r2SCAN predicts that ScInS3 (space group Fddd) (no spin) has a V/N of 22 Å³/atom.
r2SCAN+rVV10 gives KCuSb2TeSe3 (space group Cmcm, no. 63) an E_form of -0.4 eV per atom.
r2SCAN+rVV10 predicts that chalcopyrite CuBS2 has a magnetic moment per atom of 0.0 μB/atom.
PBE gives Fe3PdN (space group Pm-3m, no. 221) a density ρ of 8.35 g cm⁻³, an energy above the lowest-energy combination of other phases of -39 meV atom⁻¹, an E_coh per atom of 4.86 eV per atom and a DOS(E_F) of 0.79 per eV per atom.
r2SCAN gives K2SrP4O12 (space group I-4, no. 82) a bulk elastic modulus of 29 GPa.
r2SCAN gives Eu3As2O6 (space group R-3m, no. 166) an E_form of -2.4 eV per atom.
r2SCAN predicts that RbLaTc2O6 (space group P4/mmm, no. 123) has a maximum atomic magnetic moment μ_max of 1.40 μ_B, a magnetization of 0.00 T and a FM stabilisation energy against the most favourable competing order of -380.9 meV per magnetic atom.
r2SCAN+U+rVV10 gives vanadium(III) chloride (space group P-1, no. 2) a magnetic moment per atom of 0.0 μB/atom.
r2SCAN gives LiTlMgTe2 (space group P4_2/mmc, no. 131) a density ρ of 5.39 g cm⁻³, an energy above the lowest-energy combination of other phases of 28 meV atom⁻¹ and an E_coh per atom of 2.84 eV per atom.
r2SCAN gives Th2Ni3IrGe4 (space group P4mm, no. 99) a computed energy gap of 0.0 eV.
HSE06 gives IrSiP (space group Pmn2_1, no. 31) a computed minimum direct band gap of 1.14 eV.
r2SCAN+D4 predicts that bismuth tribromide (space group Cmc2_1, no. 36) has a density ρ of 5.73 g cm⁻³ and an energy above the lowest-energy combination of other phases of 19 meV atom⁻¹. When BiBr3 (P21/c) is measured, the density is 5.7 g/cm³ (298 K).
HSEsol gives KZnAs (space group P-6m2, no. 187) a magnetic moment per atom of 0.0 μB/atom.
PBE gives Lu4Ta2O11 (space group Cm, no. 8) an E_form of -3.3 eV per atom.
r2SCAN+U predicts that SrCrO2 (space group Cmcm, no. 63) has a maximum atomic magnetic moment μ_max of 2.84 μ_B, a magnetization of 0.00 T and a FM stabilisation energy against the most favourable competing order of -196 meV per magnetic atom.
r2SCAN+U gives Fe6O7 (space group R3, no. 146) an E_form of -1.5 eV per atom.
r2SCAN gives Ba5PdZn4 (space group P-1, no. 2) a magnetic moment per atom of 0.0 μB/atom.
HSE06 gives potassium metatitanate (space group Cmcm, no. 63) a computed minimum direct band gap of 5.19 eV.
r2SCAN+U predicts that Ag2MnF4 (space group I4/mmm, no. 139) has an E_form of -1.9 eV per atom.
HSE06 gives B8 barium monoxide a magnetic moment per atom of 0.0 μB/atom.
r2SCAN gives Na4HgCd2Zn (space group P-4m2, no. 115) (without spin polarization) a V/N of 23 Å³/atom.
r2SCAN+U+rVV10 gives MnNbF8 (space group Cmmm, no. 65) a magnetic moment per atom of 0.0 μB/atom.
PBE predicts that Rb2SnAs2 (space group Ibam) has a V/N of 38 Å³/atom. Experimentally, it has a volume of 36.15 Å³/atom (diffraction).
r2SCAN+U predicts that Ni9O10 (space group C2/m, no. 12) has a maximum atomic magnetic moment μ_max of 1.66 μ_B, a magnetization of 0.00 T and a FM stabilisation energy against the most favourable competing order of -64 meV per magnetic atom.
GW (G0W0@r2SCAN) gives Fr5Pb2F9 (space group R32, no. 155) (start: r²SCAN) a computed energy gap of 5.7 eV.
r2SCAN gives UCu2Si2 (space group I4/mmm) an E_form of -0.4 eV per atom.
r2SCAN gives K3Ca2MnBi3 (space group P4/nmm, no. 129) a maximum atomic magnetic moment μ_max of 4.47 μ_B, a magnetization of 0.00 T and a FM stabilisation energy against the most favourable competing order of -152 meV per magnetic atom.
r2SCAN predicts that CaNiO3 (space group P6_3/mmc, no. 194) has a V/N of 11 Å³/atom.
PBE predicts that Zr4CrSi3 (space group I4/mcm, no. 140) has a maximum atomic magnetic moment μ_max of 1.35 μ_B, a magnetization of 0.00 T, a magnitude of the spin polarisation P at the Fermi energy of 0.0 % and a FM stabilisation energy against the most favourable competing order of -7 meV per magnetic atom.
the learned potential PET-OMATPES, at its own relaxed structure and not DFT's gives NiBeP (space group P4/nmm) a V (MLIP-relaxed) of 11.44 Å³/atom, a formation energy from geometry optimization with a machine learning interatomic potential alone of -0.318 eV per atom and an energy above the hull after geometry optimization with a machine-learning force field alone of 136 meV atom⁻¹.
r2SCAN gives Rh2As (space group P4/nmm, no. 129) an E_form of -0.4 eV per atom.
r2SCAN predicts that Zr2WSn (space group F-43m) has a magnetic moment per atom of 0.0 μB/atom.